Simulation summary

According to PBEsol, PtIn2 (Fm-3m) has a λep of 0.322 and an electron mean free path (EMFP) at 300 K of 17.18 nm.

At the LDA level, AgAl (P2/m) shows an electronic DOS in a window of about ±0.2 eV centered on the Fermi energy of 0.333 states/eV per atom.

According to PBE, NaNO2 (Imm2) (sheared by +1.5% between the [010] and [100] axes) has a strain-induced change in total energy of 0.175 meV/atom and a τ of 0.149 GPa.

At the PBEsol level, SnGeSSe (R3m) (+1.5% isotropic strain within the (0001) plane) (remark: doubtful: the gap is so narrow that the bands may be crossed or inverted) shows a calculated minimum direct band gap of 0.128 eV.

At the LDA level, TiCoCu2 (P4mm) (remark: doubtful: it includes the strain energy of another functional's geometry) shows a ΔHf of -0.13 eV/atom.

According to PBE+D3(BJ), GeC (R-3m) (-2.4% biaxial strain in the (0001) plane) has a cell volume per atom of 12.0 Å3/atom.

At the PBEsol level, rock-salt LaSb (Fm-3m) (-1% isotropic strain within the (001) plane) (remark: doubtful) shows an electron-phonon resistivity at 300 K of 34.9 μΩ·cm.

According to PBE, TiSiC2 (P-4m2) (-2.4% biaxial strain in the (110) plane, other dimensions held) has a calculated VBM–CBM gap of 0.49 eV.

According to HSE06@PBE, YAlN2 (P3m1) has a calculated minimum direct band gap of 3.580 eV.

At the PBE+SOC level, YNiSb (F-43m) shows a calculated minimum direct band gap of 1.210 eV.

At the PET-OMAD-S (machine-learned potential) level, Sc2SbP (P4/mmm) shows a bulk elastic modulus of 85 GPa.

According to PBE, fcc Ir (-1.5% isotropic strain within the (001) plane) has a ρλ perpendicular to the c-axis of 3.755 10⁻¹⁶ Ω m², a c-axis resistivity–mean free path product of 3.471 10⁻¹⁶ Ω m², a strain-induced change in total energy of 12.25 meV/atom and a ⟨σ∥⟩ (tension positive) of -9.539 GPa.

At the GLLB-SC level, rutile MgF2 (P42/mnm) (at 6 GPa) shows an electron effective mass m* of 0.60 m₀.

According to PBE, epsilon-Ti2N (+3.6% isotropic strain within the (001) plane) has a cell volume per atom of 13.1 Å3/atom. Experimentally, unstrained Ti2N (P42/mnm) has a volume of 12.37 Å³/atom (diffraction).

At the r2SCAN level, hexagonal close-packed Lu (under 8 GPa pressure) shows a c-axis resistivity–mean free path product of 5.399 10⁻¹⁶ Ω m².

At the PBEsol level, IrNi (P-3m1) shows a ρ of 16.62 g/cc, an average nearest-neighbour interatomic distance of 2.495 Å, a cell parameter a of 2.662 Å, a c-axis lattice parameter of 8.167 Å and a mean distance between the iridium site and the 12 closest atoms of 2.640 Å.